{"formula": "tetragonal Sc9O5Te5", "sg": "P4/n, #85", "xc": "r2SCAN+rVV10", "net moment [μB per atom]": 0.00}
{"formula": "α-PbO", "sg": "P4/nmm", "xc": "optB86b-vdW", "net moment [μB per atom]": 0.00}
{"formula": "rhombohedral Pt3Ru2", "sg": "R-3m, #166", "xc": "DFT-r2SCAN", "net moment [μB per atom]": 0.00}
{"formula": "orthorhombic Fe2USiC", "sg": "Cmcm, #63", "xc": "DFT-r2SCAN", "net moment [μB per atom]": 0.00}
{"formula": "triclinic Lu11Y12HfO48", "sg": "P1, #1", "xc": "DFT-r2SCAN", "remark": "the magnetic order is undecided", "net moment [μB per atom]": 0.01}
{"formula": "orthorhombic In3CuCa", "sg": "Pmma, #51", "xc": "r2SCAN+rVV10", "net moment [μB per atom]": 0.00}
{"formula": "monoclinic Ta2TiZnO8", "sg": "P2, #3", "xc": "DFT-r2SCAN", "net moment [μB per atom]": 0.00}
{"formula": "tetragonal Mn3MgSr8Ge8O4S24", "sg": "I-4, #82", "xc": "DFT-r2SCAN", "remark": "the magnetic order is undecided", "net moment [μB per atom]": 0.10}
{"formula": "orthorhombic bismuth selenochloride", "sg": "Pnma, #62", "xc": "r2SCAN+rVV10", "net moment [μB per atom]": 0.00}
{"formula": "In3AlN4", "sg": "Cm", "xc": "r2SCAN+rVV10", "net moment [μB per atom]": 0.00}
{"formula": "trigonal OsNiBa2O6", "sg": "P-3m1, #164", "xc": "DFT-r2SCAN", "remark": "the magnetic order is undecided", "net moment [μB per atom]": 0.27, "expt.": "saturation moment per atom 0.071 μB (powder, 5 K, SQUID isothermal magnetization)"}
{"formula": "triclinic Ta15Zn8CuN32", "sg": "P1, #1", "xc": "DFT-r2SCAN", "net moment [μB per atom]": 0.04}
{"formula": "orthorhombic AlSiCN", "sg": "Pmc21, #26", "xc": "DFT-HSE06", "net moment [μB per atom]": 0.00}
{"formula": "Sc6Ga2O", "sg": "P21/c", "xc": "DFT-r2SCAN", "remark": "the magnetic order is undecided", "net moment [μB per atom]": 0.41}
{"formula": "orthorhombic CaTiO3", "sg": "Pnma", "xc": "HSE06+D3", "net moment [μB per atom]": 0.00}
{"formula": "triclinic La2Ge3", "sg": "P-1, #2", "xc": "DFT-r2SCAN", "net moment [μB per atom]": 0.00}